Formula  Symmetry  Theory  Remark  Formation enthalpy [eV/atom]  experiment
ScAgTe2  P-3m1  PET-OMAD-S+D3(BJ) (machine-learned potential)  -  -0.78  -
V8Pt  I4/mmm  vdW-DF-C09  doubtful: it includes the strain energy of another functional's geometry  -0.21  -
MgZn3S3Se  R3m  PET-OMat-S+D3(BJ) (machine-learned potential)  -  -0.96  -
ordered Rb$_{0.8}$Na$_{0.2}$H  R-3m  PBEsol  -  -0.16  -
InAgSe$_{2}$O$_{8}$  C2/m  r²SCAN  -  -0.88  -
FeFrF$_{6}$  R-3  HSE06  -  -2.17  -
SnAg$_{2}$MgTe$_{4}$  I-4  LDA  -  -0.18  -
Mg$_{7}$CaO$_{8}$  P3m1  optB88-vdW  -  -2.97  -
GaAgMg$_{2}$Te$_{4}$  I-42m  PBEsol  -  -0.51  -
TlNa$_{2}$CsCl$_{4}$  P2/m  PBEsol  -  -1.64  -
Ti$_{3}$Te$_{2}$  I4/mmm  optB88-vdW  doubtful: it includes the strain energy of another functional's geometry  -0.54  -
Sn$_{2}$PtTi$_{6}$  P-62m  r²SCAN  -  -0.49  -
Co$_{2}$YSi$_{2}$  I4/mmm  HSE06  doubtful: it includes the strain energy of another functional's geometry  -0.69  -
alpha-SnSe  -  r²SCAN  doubtful: it includes the strain energy of another functional's geometry  -0.45  formation enthalpy -88.6 kJ/mol
PbCoFe$_{2}$  F-43m  AM05  -  0.36  -
GaNb$_{3}$  Pmmn  r²SCAN  -  -0.15  -
Ag$_{2}$Zn$_{3}$Sr  P6/mmm  HSE06  doubtful: it includes the strain energy of another functional's geometry  -0.20  -
CsI3  R-3m  MACE-MPA-0 (machine-learned potential)  -  -0.99  CsI3 (Pnma): formation enthalpy -361.9 kJ/mol (298.15 K, National Bureau of Standards evaluation of measurements)
Cs2Li2MgZnS4  C222  PET-OMAD-S (machine-learned potential)  -  -1.30  -
ZnPtSr  P4/nmm  LDA  doubtful: it includes the strain energy of another functional's geometry  -0.64  -
Pb$_{2}$ZnBeP$_{2}$As$_{2}$  P1  AM05  doubtful: it includes the strain energy of another functional's geometry  0.02  -
AuAlTe2  I-42d  PET-MAD-S 1.6 (machine-learned potential)  -  -0.36  -
kesterite CdCu$_{2}$GeSe$_{4}$  I-4  SevenNet-l3i5 (machine-learned potential)  -  -0.34  -
Sn$_{3}$In$_{3}$Ni$_{2}$Sr$_{2}$  C2  r²SCAN  -  -0.43  -